DFT results

| Compound | Space group | System | Functional | Result | lab value |
|---|---|---|---|---|---|
| Al2Ni4NbTi | R-3m, no. 166 | - | PET-OMat-S (machine-learned potential) | shear modulus (Hill average) 53.19 GPa; Young's modulus (Hill average) 144.7 GPa; elastic constant C11 261.9 GPa; elastic constant C12 130.1 GPa; elastic constant C13 123.8 GPa; elastic constant C33 272.6 GPa | - |
| MoNi4 | I4/m | +0.5% biaxial strain in the (001) plane | DFT (PBE) | volume 11.7 Å³/atom | unstrained MoNi4 (I4/m): volume = 11.66 Å³/atom (diffraction) |
| FeTl3K2O4 | Ibam, no. 72 | - | PBE+U | energy of formation -1.14 eV/atom | - |
| LaI2 | - | sheet, +1.6% biaxial strain in its plane | PBE+D3 | density of states within about 0.2 eV of the Fermi level 0.438 states/eV per atom; energy relative to the unstrained cell 5.197 meV/atom; mean in-plane stress, positive in tension 1.003 N/m | - |
| Co8MnPrGe2 | I41/amd, no. 141 | - | DFT (PBE) | lattice constant a 9.904 Å; lattice constant c 6.451 Å | - |
| orthorhombic Ni2Si | - | - | r2SCAN+rVV10 | density of states within about 0.4 eV of the Fermi level 0.400 states/eV per atom | - |
| Sn5S2Se2Te | Imm2, no. 44 | (010) biaxial strain, ε = -1.5% | DFT (PBEsol) | energy relative to the unstrained cell 5.692 meV/atom; mean in-plane stress, positive in tension -2.433 GPa | - |
| Sn2Zn3Te5 | C2/m, no. 12 | - | WC | density of states within about 0.2 eV of the Fermi level 0.227 states/eV per atom | - |
| InTlTe5 | I-4, no. 82 | ordering with I-4 symmetry, 33% of pairs unlike | PBE+D3(BJ) | energy relative to the I-4 order with 100% unlike pairs -0.927 meV/atom | - |
| tetragonal SnF2 | - | - | DFT (PBEsol) | lowest optical phonon at the zone centre (negative if imaginary) 38.70 cm⁻¹; mean electronic relative permittivity 3.674; long-wavelength refractive index (mean over directions) 1.917; birefringence (extraordinary less ordinary index) 0.004 | - |
| MgCdSSe | P3m1, no. 156 | +1.5% equibiaxial strain in (0001), other strain components zero | HSE06@PBE | calculated smallest direct gap 2.406 eV | - |
| KTiHf2O6 | Fm-3m | - | DFT (PBE) | calculated band gap 0.00 eV | - |